First-principles data

Compound  Space group  System  Theory  Theoretical energy gap [eV]  measured
ferroelectric orthorhombic HfO₂  -  -  GLLB-SC  7.42  HfO2 (phase not stated): band gap = 6.0 eV (gate oxide)
SnGeS2  Pmn21  +1.8% shear strain between [001] and [100]  PBEsol0  1.80  -
PbAl2HfO6  P4/mmm  -  HSE06@PBE  3.45  -
Ni3Pt  Pm-3m  on the lattice of Ni3Fe  PW91  0.00  -
Pb₂ZrTiO₆  I4/m  +1.2% (001) biaxial strain  PBEsol  2.05  -
Ag₂Se  Pn3̄m  at 1.5 gigapascals  PBE0@PBE  3.42  Ag2Se (P212121) at ambient pressure: band gap = 0.2 eV (polycrystal)
SnZnTe₂  R3̄m  at 3 gigapascals  PW91  0.00  -
Ti2Mo2CN  I-4m2  at 6 GPa  r²SCAN  0.00  -